First-principles data

Formula	Space group	System	lab value	Method	Remark	Result
Cd3ZnS3Se	Pm	under uniaxial strain of +2.25% in the [010] direction	-	HSE	-	theoretical energy gap 2.2 eV
SnTe	P63/mmc	-	-	r²SCAN	doubtful: it includes the strain energy of another functional's geometry	ΔE relative to Cmcm 123.5 meV atom⁻¹
magnesium cadmium sulfide MgCd2S3	P6_3mc	+1% (10-10) biaxial strain	-	GGA-PBE	-	strain energy 1.004 meV atom⁻¹; average in-plane normal stress (+ tensile, − compressive) 0.764 GPa
manganese bismuth sulfide MnBi2S4	-	freestanding sheet	-	r²SCAN	-	electron affinity χ 4.7 eV
Ga3Al3As5Sb	P3m1	-	-	GFN1-xTB (tight binding)	without LO-TO splitting	highest Γ-point phonon frequency 394 1/cm
Al4TeSeS2	P3m1	-	-	HSE06@PBE	-	theoretical lowest direct bandgap 1.984 eV
rutile SnO2	P42/mnm	+2% biaxial strain in the (001) plane	unstrained SnO2 (rutile, P42/mnm): band gap = 3.5 eV	HSE06@PBE	-	theoretical lowest direct bandgap 2.791 eV
YSc4InN6	C2/m	+1.6% biaxial strain in the (001) plane	-	GGA-PBEsol	-	average volume per atom 12 Å³ per atom
lead cadmium sulfide PbCdS2	P-6m2	-	-	MACE-MPA-0 (machine-learned potential)	doubtful: it includes the strain energy of another functional's geometry	E_form -0.4 eV atom⁻¹
Ni8Ge3Si5	Pm	-0.75% (001) biaxial strain	-	GGA-PBEsol	-	maximum first-shell Si–neighbour separation r_max 2.708 angstrom; strain component in the direction normal to (001) 0.752 %
iron nickel boride FeNiB2	Pmc2_1	under uniaxial strain of -2.25% in the [100] direction	-	GGA-PBE	-	average volume per atom 8 Å³ per atom
yttrium lutetium oxide YLuO3	P3m1	-1% (11-20) biaxial strain	-	PET-MAD-S 1.6 (machine-learned potential)	-	average volume per atom 13 Å³ per atom
SiO2	Fd-3m	-	volume = 15.04 Å³/atom (diffraction)	Vashishta (force field)	-	average volume per atom 17 Å³ per atom
Sc2CS	R3m	-	-	PET-MAD-S 1.6 (machine-learned potential)	-	average volume per atom 20 Å³ per atom
Ti2N2O	Cmc21	-	-	SevenNet-l3i5 (machine-learned potential)	-	average volume per atom 17 Å³ per atom
Ta2MoN3	P-6	on the lattice of Ta2NbN3	-	MS2	-	DOS near E_F (about ±0.2 eV) 0.421 states/eV per atom